crystal	symmetry	system	expt.	functional	remark	result
β-gallium(II) selenide	-	Bi_Se, site fraction 1/16	undoped GaSe (P63/mmc): band gap = 2.0 eV	TM	doubtful	calculated maximum bandgap in the neighbourhood of the Fermi energy 0.830 eV
red lead (Pb3O4)	-	-	band gap = 2.1 eV (powder, optical)	PBE0-1/3+SOC	-	calculated maximum bandgap in the neighbourhood of the Fermi energy 3.385 eV; calculated energy separation between the highest filled and lowest empty states 3.385 eV
Ga3AlNAs3	Pmm2	neutral Ga-on-Al antisite, 32-atom cell	-	HISS	-	calculated maximum bandgap in the neighbourhood of the Fermi energy 0.953 eV; calculated energy separation between the highest filled and lowest empty states 0.953 eV
MnCr2TiSe6	R3, #146	Sn_Cr (site 1 of 2), site fraction 1/6	-	B3PW91	doubtful: the run may have ended in a false, metastable or unconverged electronic or spin state	calculated maximum bandgap in the neighbourhood of the Fermi energy 0.943 eV; calculated energy separation between the highest filled and lowest empty states 0.943 eV; total spin moment per cell 1 μB